DFT results

| Formula | Symmetry | Case | Method | Remark | Result | measured |
|---|---|---|---|---|---|---|
| Ag3Co2 | R-3m | - | EAM (force field) | - | C44 43.10 GPa; ν (Hill average) 0.345; longitudinal wave velocity of the polycrystalline aggregate 4.588 km/s; transverse wave speed c_T in a polycrystalline solid 2.231 km/s; θ_D from elastic constants 303.7 K | - |
| CuAu-ordered CuInS2 | P-4m2 | at 2 gigapascals | GGA-PBEsol | - | C44 34.54 GPa; ν (Hill average) 0.364; longitudinal wave velocity of the polycrystalline aggregate 4.909 km/s; transverse wave speed c_T in a polycrystalline solid 2.268 km/s; θ_D from elastic constants 278.9 K | CuInS2 (I-42d) at ambient pressure: Debye temperature = 273 K (calorimetric, low-temperature heat capacity) |
| CdLiPtSn | F-43m | - | GGA-PBEsol | - | C44 56.51 GPa; ν (Hill average) 0.363 | - |
| AlGaIn2O6 | R3 | - | SevenNet-0 (machine-learned potential) | - | C44 57.49 GPa; ν (Hill average) 0.310; longitudinal wave velocity of the polycrystalline aggregate 6.238 km/s; transverse wave speed c_T in a polycrystalline solid 3.272 km/s; θ_D from elastic constants 489.0 K | - |
| cubic BTi | Fm-3m | in the unit cell of TiC | GGA-PBEsol | - | C44 50.88 GPa; ν (Hill average) 0.332; longitudinal wave velocity of the polycrystalline aggregate 9.557 km/s; transverse wave speed c_T in a polycrystalline solid 4.797 km/s; θ_D from elastic constants 745.9 K | unstrained BTi (Pnma): Debye temperature = 662 K (calorimetric, traces of TiB2, low-temperature specific heat) |
| BaO3Re | P63mc | - | MACE-MPA-0 (machine-learned potential) | doubtful: it relaxed to a cell whose proportions differ from the given one's by over 8% | C44 3.42 GPa; ν (Hill average) 0.367 | - |
| Zn6STe5 | P-4m2 | - | PET-MAD-S 1.6 (machine-learned potential) | - | C44 34.42 GPa; ν (Hill average) 0.283; longitudinal wave velocity of the polycrystalline aggregate 3.934 km/s; transverse wave speed c_T in a polycrystalline solid 2.164 km/s; θ_D from elastic constants 239.7 K | - |
| body-centered cubic K | - | - | GGA-PBEsol | - | C44 2.90 GPa; ν (Hill average) 0.343 | C44 = 1.88 GPa (bcc, single crystal, 295 K, adiabatic), Poisson's ratio = 0.35 (bcc, 298 K, annealed) |
| AgAl2Cu2 | R3m | - | EAM (force field) | - | C44 31.18 GPa; ν (Hill average) 0.361; longitudinal wave velocity of the polycrystalline aggregate 4.996 km/s; transverse wave speed c_T in a polycrystalline solid 2.333 km/s; θ_D from elastic constants 317.1 K | - |
| GaInSb2 | P3m1 | - | GGA-PBEsol | - | C44 19.75 GPa; ν (Hill average) 0.277; hardness (Vickers, empirical estimate) 3.637 GPa; longitudinal wave velocity of the polycrystalline aggregate 3.723 km/s; transverse wave speed c_T in a polycrystalline solid 2.069 km/s; θ_D from elastic constants 217.1 K | - |
| Cs2NbO6Sb | P4/mmm | - | GGA-PBE | doubtful | C44 97.85 GPa; ν (Hill average) 0.183; longitudinal wave velocity of the polycrystalline aggregate 6.131 km/s; transverse wave speed c_T in a polycrystalline solid 3.818 km/s; θ_D from elastic constants 508.0 K | - |
| N7Nb2Ta2Zr3 | R3m | - | PET-OMAD-S (machine-learned potential) | - | C44 191.3 GPa; ν (Hill average) 0.292; longitudinal wave velocity of the polycrystalline aggregate 6.658 km/s; transverse wave speed c_T in a polycrystalline solid 3.606 km/s; θ_D from elastic constants 538.5 K | - |